Simulation summary

Crystal  Symmetry  Case  lab value  Theory  Remark  Result
Sn2Ge2SeS2Te  Pm  +1.6% uniaxial strain along [001]  -  GW (G₀W₀@PBE)  -  calculated minimum direct energy gap 0.874 eV
ZrPtS2Se2  -  sheet, biaxial in-plane strain ε = -0.75%  -  GLLB-SC  -  electron effective mass m* 0.40 mₑ
W2MoS9  Cmmm  -  -  WC  -  DOS near E_F (about ±0.4 eV) 0.604 states/eV per atom
kyawthuite (BiSbO4)  -  -  -  PBEsol+D3(BJ)  -  electron effective mass m* 0.71 mₑ
CaF2-type NiSi2  -  -  volume = 13.17 Å³/atom (diffraction)  vdW-DF-C09  -  cell volume per atom 13.4 A^3/atom
Ti2TaNbCo8  R3m  -  -  DFT-PBEsol  -  DOS near E_F (about ±0.4 eV) 1.398 states/eV per atom
ordered KBr0.5I0.5  P4/mmm  -  -  PET-OMAD-S (machine-learned potential)  -  bulk modulus B 13 GPa
WMo2N3  Cmc21  under biaxial strain of +1.5% in the (001) plane, other dimensions fixed  -  DFT-PBEsol  -  DOS near E_F (about ±0.4 eV) 0.469 states/eV per atom; ΔE vs. the undeformed cell 11.16 meV per atom; mean in-plane stress σ_∥ (positive = tensile) 12.05 GPa
ordered GaP0.2As0.8  R3m  -  GaP0.2As0.8 (alloy, F-43m): band gap = 1.65 eV (300 K, direct, electroreflectance)  hybrid DFT (HSE06)  -  calculated band-gap energy 1.59 eV
RuCo2NiSi8  Cm  under 8 GPa  -  GFN1-xTB (tight binding)  -  cell volume per atom 13.9 A^3/atom
Ti4InAlO2  P-6m2  -  -  DFT-PBE  -  cell volume per atom 13.8 A^3/atom
ScB7N8  Cm  under uniaxial strain of +3% in the [010] direction  -  PBE+D3(BJ)  -  electron effective mass m* 1.11 mₑ
AgIn  P3m1  (0001) plane strained biaxially by +1.6%  -  SCAN  doubtful: the k-mesh, or the interpolation on it, may be too coarse  DOS near E_F (about ±0.2 eV) 0.326 states/eV per atom
AlBP2  P3m1  -  -  DFT (r2SCAN)  -  ρ 2.595 g/cm³; mean nearest-neighbour distance 2.088 Å; a-axis length 3.508 Å; c lattice constant 5.988 Å; ⟨d_NN⟩ (Al site, 4-fold coordination) 2.288 Å
Ti3V2Ge3  P63/mcm  -  -  DFT (r2SCAN)  -  cell volume per atom 15.0 A^3/atom
wurtzite MgO  P63mc  on the lattice of ZnO  unstrained MgO (Fm-3m): band gap = 7.8 eV  DFT (LDA)  -  calculated minimum direct energy gap 3.586 eV